[HSEsol] Rb2OsBr6 (space group Fm-3m): calculated band gap = 0.00 eV
[PW91] In₄ScAlN₆ (space group P3m1): mean electron mass = 0.13 electron masses
[revTPSS] FeCl₃ (ferric chloride), 2D sheet: electron affinity = 6.44 eV
[rev-vdW-DF2] CdSnGe₂O₄ (space group I4mm): energy of formation = -1.20 eV per atom
[DFT (PBEsol)] NaLiTa2O6 (space group R3), +3% uniaxial strain along [1-100] (remark: doubtful: the k-points may have missed a band edge, or a crossing of bands): hole mass (harmonic mean over directions) = 3.785 m_e
[HSEsol] SnBiSbTe4, sheet (remark: doubtful): ionization potential = 5.38 eV
[DFT (r2SCAN)] PtNiSi2 (space group Pmc21), +3.6% uniaxial strain along [010], other dimensions held: mean distance to the nearest neighbour = 2.343 Å, shortest distance from Si to its first shell of neighbours = 2.321 Å, longest distance from Si to its first shell of neighbours = 2.772 Å
[DFT (PBE)] Cs₂RbYCl₆ (space group Fm3̄m): volume = 38.6 Å³ per atom
[PET-MAD-S 1.6+D3(BJ) (machine-learned potential)] cubic BaZrO3 (space group Pm-3m) (remark: without LO-TO splitting): top optical phonon = 494 cm⁻¹ [measured: highest zone-centre phonon 520 cm⁻¹ (cubic perovskite, ceramic, IR spectroscopy)]
[DFT (PBE)] ZrW₅N₆ (space group P3̄1m), +1% uniaxial strain along [1-100]: density of states within about 0.4 eV of the Fermi level = 0.435 states/eV per atom, energy relative to the unstrained cell = 1.275 meV/atom, uniaxial stress, positive in tension = 3.950 GPa
[DFT (PBE)] Si₂GeSn (space group R3m): energy of formation = 0.11 eV per atom
[rVV10] Ga₂NI (space group P3m1): density of states within about 0.4 eV of the Fermi level = 0.313 states/eV per atom
[DFT (r2SCAN)] Ba₂LaNbO₆ (space group C2/m), -0.75% biaxial strain in the (010) plane: volume = 16.0 Å³ per atom [measured: unstrained Ba2LaNbO6 (C2/m): volume 15.61 Å³/atom (300 K, diffraction)]
[Stillinger-Weber (force field)] Hg₅S₂Se₂Te (space group I4̄m2) (remark: without LO-TO splitting): top optical phonon = 339 cm⁻¹
[DFT (PBEsol)] AgNiCu2 (space group R-3m): energy of formation = 0.12 eV per atom
[DFT (PBE)] cubic HfO2 (space group Fm-3m) (remark: doubtful: it includes the strain energy of another functional's geometry): energy of formation = -3.37 eV per atom [measured: HfO2 (phase not stated): formation enthalpy -266 kcal/mol (298 K)]